DFT results

PBEsol gives CuIrCa (Imma) a calculated VBM–CBM gap of 0.0 eV.
HSE06 gives Al4P3As (P-4m2) (+1.6% uniaxial strain along [100], other dimensions held) a calculated VBM–CBM gap of 2.1 eV.
HSE06 predicts that AuCaSb (P6_3mc) (-1.2% uniaxial strain along [1-100]) has a calculated VBM–CBM gap of 0.0 eV.
HSE06 predicts that Li3PO4 (I-42m) has a calculated VBM–CBM gap of 8.0 eV. Experiment gives Li3PO4 (Pnma) an optical gap of 8.37 eV (single crystal, 78 K, optical absorption edge at K = 100 cm-1).
r2SCAN predicts that CsSiS3 (P-1) (on the lattice of CsSiSe3) has a calculated VBM–CBM gap of 2.7 eV.
HISS gives Bi2AuK4Rb (R-3m) a calculated VBM–CBM gap of 1.0 eV.
DD-RSH-CAM predicts that Zn2MgPBr3 (Pm) (on the lattice of CdZn2PBr3) has a calculated VBM–CBM gap of 3.9 eV.
PBEsol gives AgLi2NaI4 (I-42m) (-1.5% uniaxial strain along [110]) a calculated VBM–CBM gap of 3.0 eV.
HSE06 predicts that Au2NaCl3 (I4/mmm) (remark: doubtful: it relaxed to a cell whose proportions differ from the given one's by over 8%) has a calculated VBM–CBM gap of 2.6 eV.
DD-RSH-CAM predicts that CdPb2I6 (P-31m) (-0.75% biaxial strain in the (0001) plane) has a calculated VBM–CBM gap of 3.7 eV.
DD-RSH-CAM gives molybdenum dinitride (MoN2) (P6_3/mmc) (+2.4% uniaxial strain along [11-20], other dimensions held) a calculated VBM–CBM gap of 1.3 eV.
HISS gives NiTaSi (F-43m) a calculated VBM–CBM gap of 0.0 eV.
LDA gives TiVCN (P2/m) a calculated VBM–CBM gap of 0.0 eV.
AM05 gives Mo5Ta (Cmmm) (+2% biaxial strain in the (001) plane) a calculated VBM–CBM gap of 0.0 eV.
TPSSh gives Ca3NF3 (Pm-3m) a calculated VBM–CBM gap of 3.1 eV.
evGW0@r2SCAN predicts that Au2BaSiTe3Se (P1) (-1.6% uniaxial strain along [100]) has a calculated VBM–CBM gap of 1.6 eV.
BEEF-vdW gives InZrHf (P6_3/mmc) a calculated VBM–CBM gap of 0.0 eV.
GW (G₀W₀@r2SCAN) predicts that Mg2Cs2Si2O7 (P-31m) has a calculated VBM–CBM gap of 7.2 eV.
r2SCANh gives Ga2Fr2As2O (C2/m) a calculated VBM–CBM gap of 1.7 eV.
HISS predicts that cubic diamond (carbon) (+3.38% shear strain between [001] and [110]) has a calculated VBM–CBM gap of 6.0 eV. When unstrained C (diamond, Fd-3m) is measured, the band gap is 5.5 eV (298 K).
GLLB-SC predicts that B4PAs2Sb (Pmm2) (-0.5% biaxial strain in the (100) plane) has a calculated VBM–CBM gap of 0.8 eV.
PBEsol gives PtRhGe (F-43m) a calculated VBM–CBM gap of 0.0 eV.
HSE06 predicts that Mo2YLaN6 (Pm) has a calculated VBM–CBM gap of 2.3 eV.
PBEsol predicts that Al3BN4 (P-43m) (+1% biaxial strain in the (110) plane) has a calculated VBM–CBM gap of 3.1 eV.
r2SCAN predicts that PtTiSr2O6 (I4/m) has a calculated VBM–CBM gap of 1.4 eV.
HSE06 predicts that MgZn2Te3 (P-4m2) has a calculated VBM–CBM gap of 2.5 eV.
HSE06 predicts that Al3CuNbTa (R3m) (-1% uniaxial strain along [1-100]) has a calculated VBM–CBM gap of 0.0 eV.
B3LYP gives Cd2STe (P-4m2) (+2.4% uniaxial strain along [100]) a calculated VBM–CBM gap of 1.5 eV.
HSE06 predicts that MgCsSbCl6 (P312) has a calculated VBM–CBM gap of 4.3 eV.
HSE06 gives CdIn2S4 (I-42m) (on the lattice of CdIn2Se4) a calculated VBM–CBM gap of 2.2 eV. In experiments on unstrained CdIn2S4 (Fd-3m), the band gap is 2.35 eV (single crystal, room-temperature optical absorption).
HSE06 gives MgGa3Ba (I4mm) a calculated VBM–CBM gap of 0.0 eV.
HSE06 predicts that GaInSc2N4 (R3m) (+2.4% uniaxial strain along [0001]) has a calculated VBM–CBM gap of 2.0 eV.